Calculated properties

Formula; Space group; System; measured; Theory; Remark; Calculated direct gap E_g^dir [eV]
Na2Te; Fm-3m; -; -; HSE06+D3; -; 3.15
cubic Sc2O3; -; on the r2SCAN structure; band gap 5.9 eV (single crystal); an optimally tuned hybrid; -; 6.45
chalcopyrite LiGaTe2; I-42d; on the r2SCAN+rVV10 structure; band gap 2.31 eV (chalcopyrite); QSGW; -; 3.44
Cu2CoSnS4; I-42m; on the r2SCAN structure; -; B3LYP; -; 1.90
La2MgTiO6; P21/c; on the r2SCAN structure; -; CAM-B3LYP; -; 8.10
ZnIn2Te4; I-4; on the r2SCAN+rVV10 structure; smallest direct gap 1.87 eV (reflectivity); hybrid DFT (HSE06); -; 1.73
rhombohedral perovskite CsGeBr3; -; on the r2SCAN+rVV10 structure; -; CAM-B3LYP; -; 4.06
sulvanite (Cu3VS4); -; on the r2SCAN structure; -; CAM-B3LYP; -; 5.10
rock-salt AgBr; Fm-3m; on the r2SCAN structure; AgBr (phase not stated): smallest direct gap 4.44 eV (4.2 K, exciton peak plus binding energy, optical absorption); PBE0; -; 4.44
Cs3As; P63cm; -; -; PBE0; -; 1.12
AsI3; R-3; -; -; HSEsol; -; 2.97
monoclinic PbCrO4; -; on the r2SCAN structure; optical gap 2.3 eV (at room temperature, by optical absorption, on a natural crystal); CAM-B3LYP; -; 5.80
matlockite-type BiOI; -; on the r2SCAN+rVV10 structure; smallest direct gap 1.94 eV (298 K, optical absorption); G0W0@HSE06; -; 3.21
rock-salt NaBr; -; on the r2SCAN+rVV10 structure; band gap 7.5 eV (NaCl structure, approximate value); HISS; -; 6.07
delta-Er2S3; P21/m; -; band gap 2.58 eV (monoclinic, single crystal); DFT (r2SCAN); 4f levels left out; 1.81
HoNiSb; F-43m; -; -; PBE0; 4f levels left out; 2.10
pyrophanite (MnTiO3); R-3; -; -; r2SCANh; -; 3.15
Na2SO4-V; -; -; -; hybrid DFT (HSE06); -; 7.02
gray As; R-3m; -; As (Cmce): band gap 0.29 eV (quoted from a scanning tunnelling study); HSEsol; it relaxed far from the starting structure; 1.64
Ag8GeS6; Pna21; -; band gap 1.39 eV (single crystal, photocurrent quantum yield spectra); HSE06+D3; -; 1.52
SbSeI; Pnma; -; -; hybrid DFT (HSE06); -; 2.12
HgIn2S4 thiospinel; -; -; smallest direct gap 1.75 eV (optical reflection); B3LYP; -; 1.58
Cd12Ge17B8O58; P-4; -; -; hybrid DFT (HSE06); -; 4.04
corundum-type Mg4Ta2O9; -; on the r2SCAN structure; -; PBE0; -; 6.74